Computed values

Gd2S3-type Y2O3, -2% [010] uniaxial strain; PET-OMat-S (machine-learned potential); volume 12.9 Å³/atom; vs observed: unstrained Y2O3 (Ia-3): volume = 14.89 Å³/atom (diffraction)
PbCdSe2 in P4/mmm; DFT-r2SCAN; volume 26.3 Å³/atom
Ti2Br5Cl in Amm2; rVV10; volume 27.5 Å³/atom
TiAlCu3 in R3m, ordered R3m structure with 57% unlike-atom pairs; EAM (force field); volume 14.2 Å³/atom